Calculated properties

## ordered Ti2Mg0.25Cd0.75 [C2/m]
DFT-PBEsol results
S-wave velocity of the polycrystalline material: 2.519 km/s
θD from elastic constants: 322.7 K

## NaAg2BiBr3Cl3 [P1]
DFT-PBEsol results
S-wave velocity of the polycrystalline material: 1.058 km/s
θD from elastic constants: 117.8 K

## Ti3MnFe2 [P4/mmm]
DFT-PBEsol results
S-wave velocity of the polycrystalline material: 3.600 km/s
θD from elastic constants: 516.4 K

## Ta3NbNi2 [Fmm2]
MACE-MPA-0 (machine-learned potential) results
S-wave velocity of the polycrystalline material: 2.100 km/s
θD from elastic constants: 281.1 K

## TiWB [Cmcm]
DFT-PBEsol results
S-wave velocity of the polycrystalline material: 3.490 km/s
θD from elastic constants: 504.7 K

## InAlPSb [Pmc2_1]
PET-MAD-S 1.6 (machine-learned potential) results
S-wave velocity of the polycrystalline material: 2.475 km/s
θD from elastic constants: 273.2 K

## BaSr2H3O3Br3 [R3]
MACE-MPA-0 (machine-learned potential) results
S-wave velocity of the polycrystalline material: 1.576 km/s
θD from elastic constants: 190.3 K

## Sc6Sn2SiTe3 [C2/m]
PET-OMAD-S (machine-learned potential) results
S-wave velocity of the polycrystalline material: 2.631 km/s
θD from elastic constants: 302.8 K

## Cd3Zn2SeS3Te [Cm]
DFT-PBEsol results
S-wave velocity of the polycrystalline material: 1.984 km/s
θD from elastic constants: 228.4 K
direction-averaged hole mass mh (harmonic mean): 0.507 m0

## CdIn2GeSb3As [Cm]
PET-OMat-S+D3(BJ) (machine-learned potential) results
S-wave velocity of the polycrystalline material: 1.876 km/s
θD from elastic constants: 197.6 K

## Au3TaSe2Te2 [Cmm2]
DFT-PBEsol results
S-wave velocity of the polycrystalline material: 1.434 km/s
θD from elastic constants: 155.9 K

## LaNiC2 [Amm2]
DFT-PBEsol results
S-wave velocity of the polycrystalline material: 3.506 km/s
θD from elastic constants: 487.5 K
observed: Debye temperature 450 K (orthorhombic Amm2, ceramic, calorimetric, specific heat)

## Ba3Br5Cl [Amm2]
DFT-PBEsol results
S-wave velocity of the polycrystalline material: 1.478 km/s
θD from elastic constants: 156.0 K

## B7NP6 [R3]
GFN1-xTB (tight binding) results
S-wave velocity of the polycrystalline material: 7.104 km/s
θD from elastic constants: 1050 K

## Ni3Au3Ag2 [Fmm2]
MACE-MPA-0 (machine-learned potential) results
S-wave velocity of the polycrystalline material: 1.623 km/s
θD from elastic constants: 219.0 K

## BaCa3MgTe5 [Cm]
DFT-r2SCAN results
S-wave velocity of the polycrystalline material: 2.135 km/s
θD from elastic constants: 218.8 K

## Mn3W3Si2 [R32]
DFT-HSE06 results
S-wave velocity of the polycrystalline material: 3.377 km/s
θD from elastic constants: 480.5 K

## MgCu2SiS3Se [Cm]
DFT-PBEsol results
S-wave velocity of the polycrystalline material: 2.710 km/s
θD from elastic constants: 339.5 K

## TiVGe [Pmm2]
DFT-PBEsol results
S-wave velocity of the polycrystalline material: 2.658 km/s
θD from elastic constants: 364.6 K

## Cs2BaCaZnSe4 [Cm]
PET-OMAD-S (machine-learned potential) results
S-wave velocity of the polycrystalline material: 1.387 km/s
θD from elastic constants: 140.6 K

## Zr2CrMnFe2 [C2/m]
SevenNet-0 (machine-learned potential) results
S-wave velocity of the polycrystalline material: 2.062 km/s
θD from elastic constants: 283.8 K

## LaCuSnS3 [Ama2]
DFT-PBEsol results
S-wave velocity of the polycrystalline material: 1.812 km/s
θD from elastic constants: 212.6 K

## Rh2InSn3 [Fmm2]
DFT-r2SCAN results
S-wave velocity of the polycrystalline material: 2.371 km/s
θD from elastic constants: 292.3 K

## ScTiFe3Re [R3m]
MACE-MPA-0 (machine-learned potential) results
remark: not the ground state
S-wave velocity of the polycrystalline material: 2.739 km/s
θD from elastic constants: 375.6 K